Formula	Space group	System	expt.	Theory	Remark	Result
orthorhombic Mo2IrPt5	Amm2, orthorhombic	(001) in-plane biaxial strain of +2%	-	SOGGA	-	density of electronic states g(E) within roughly 0.2 eV on either side of the Fermi level 0.807 states/eV per atom; elastic strain energy 18.57 meV/atom; mean in-plane stress σ∥ (positive = tensile) 9.921 GPa
trigonal Mn2Fe3Al4	P-3m1, trigonal	at 12 gigapascals	-	mBEEF	doubtful: the cells may be in different spin or electronic states, so their differences needn't come from the stated change	density of electronic states g(E) within roughly 0.2 eV on either side of the Fermi level 0.590 states/eV per atom; degree of spin polarisation around EF -32.59 %; largest atomic spin magnetic moment 2.379 μ_B
D019 Ni3In	-	-1.6% strain applied along the [0001] axis	unstrained Ni3In (P63/mmc): band gap 0 eV (a metal, no gap)	PBEsol+DMFT	-	calculated band gap 0.0 eV
tetragonal Mg2Sn5ZnO8	P4mm, tetragonal	-	-	r²SCAN+rVV10	doubtful: it includes the strain energy of another functional's geometry	formation energy per atom -1.7 eV/atom